| crystal | space group | case | method | remark | result | experimental value |
|---|---|---|---|---|---|---|
| GdTi3F15 | R3m, No. 160 | - | PBE+U | - | max. atomic spin moment m_s 6.830 Bohr magnetons | - |
| RhCo | R-3m, No. 166 | - | r²SCAN | doubtful: it includes the strain energy of another functional's geometry | formation energy per atom 0.0 eV atom⁻¹ | - |
| CuCl2 | P-3m1 | - | PBE+D3 | doubtful: it includes the strain energy of another functional's geometry | formation energy per atom -0.5 eV atom⁻¹ | CuCl2 (C2/m): formation enthalpy = -220.1 kJ/mol (298 K) |
| Nb2CN | P-3m1, No. 164 | ε_biax = +2% in the (0001) plane | PET-OMat-S (machine-learned potential) | - | strain energy 15.15 meV/atom; mean biaxial stress (tension positive) 10.38 GPa | - |
| FePO3 | R3m, No. 160 | ε_biax = -0.5% in the (0001) plane | GGA-PBEsol | - | max. atomic spin moment m_s 3.741 Bohr magnetons; strain energy 0.709 meV/atom; mean biaxial stress (tension positive) -1.297 GPa | - |
| Au2GaSn2Sb | P-4m2, No. 115 | - | GGA-PBEsol | doubtful | density of states N(E) averaged over approximately E_F ± 0.2 eV 0.502 states/eV per atom | - |
| HfMoN2 | P-3m1, No. 164 | - | r²SCAN | - | ρ_calc 11.52 g cm⁻³; mean NN distance 2.229 angstrom; unit-cell parameter a 2.959 angstrom; lattice parameter c 5.751 angstrom | - |
| ZrTi3NbN5 | I4mm, No. 107 | ε_biax = -3% in the (001) plane | GGA-PBE | - | strain perpendicular to the (001) plane 1.511 % | - |
| InAlN2 | P3m1, No. 156 | ε_biax = +2% in the (11-20) plane | GGA-PBEsol | - | lowest zone-centre optic mode frequency (negative when imaginary) 141.8 1/cm | - |
| Sn3Se4S2 | - | two-dimensional crystal, uniaxial strain of +2% in the sheet plane, transverse to the shortest primitive vector | PET-OMat-S (machine-learned potential) | - | strain energy 2.790 meV/atom; uniaxial stress (tension positive) 1.015 N/m | - |
| AuGa2 | I4/mcm, No. 140 | - | GGA-PBEsol | - | volume per atom 18 Å3/atom | AuGa2 (Fm-3m): volume = 18.57 Å³/atom (diffraction) |
| Pb2CGe | P3m1 | - | GGA-PBEsol | - | volume per atom 24 Å3/atom | - |
| MnCoSn | P6_3/mmc, No. 194 | - | LDA | - | magnetic moment per atom 1.1 μB/atom | saturation moment per atom = 0.7 μB (Ni2In type) |
| Ba2TiPbO6 | P4/mmm | at 7.5 GPa | GGA-PBE | - | volume strain ε_V -5.147 % | - |
| PbCd6HgSe8 | Pm, No. 6 | ε_biax = +0.5% in the (001) plane | LDA | - | calculated band gap 0.3 eV | - |
| GeZrSi2O8 | I-4m2, No. 119 | keeping the HfZrSi2O8 lattice | GGA-PBEsol | - | mean NN distance 1.728 angstrom; avg. NN distance at the Ge site (8 neighbors) 2.150 angstrom | - |
| MoCuAl10 | R-3, No. 148 | - | EAM (force field) | without LO-TO splitting | highest Γ-point phonon frequency 292 1/cm | - |
| marcasite-type ruthenium diantimonide | Pnnm, No. 58 | ε_biax = +2.4% in the (001) plane | PET-MAD-S 1.6+D3(BJ) (machine-learned potential) | - | strain energy 24.47 meV/atom; mean biaxial stress (tension positive) 7.293 GPa | - |
| C54 titanium disilicide | - | - | GGA-PBE | - | maximum first-shell bond length around silicon 2.799 angstrom | - |
| HfRu2IrO8 | C2/m, No. 12 | +1.2% strain applied along the [100] axis | GGA-PBE | - | unit-cell parameter a 9.386 angstrom; unit cell dimension b 6.270 angstrom; lattice parameter c 4.623 angstrom; ρ_calc 8.556 g cm⁻³; mean NN distance 1.990 angstrom; minimum first-shell distance around Ir 2.012 angstrom | - |
| Ga6PAs2Sb3 | Pm, No. 6 | -0.75% strain applied along the [001] axis | GGA-PBE | - | volume per atom 26 Å3/atom | - |
| chalcopyrite zinc germanium diarsenide | - | - | GGA-PBE | - | Voigt–Reuss–Hill shear modulus 36.82 GPa; Young's modulus (Voigt–Reuss–Hill average) 91.51 GPa; C11 93.33 GPa; C12 42.00 GPa; C13 42.55 GPa; C33 92.74 GPa | - |
| Si3C2Ge | I-4m2, No. 119 | - | LDA | - | formation energy per atom 0.3 eV atom⁻¹ | - |
| NbAs (niobium monoarsenide) | I4_1md, No. 109 | - | optB88-vdW | - | bulk elastic modulus 156 GPa | bulk modulus = 179.6 GPa (tetragonal, powder, 300 K, high-pressure XRD) |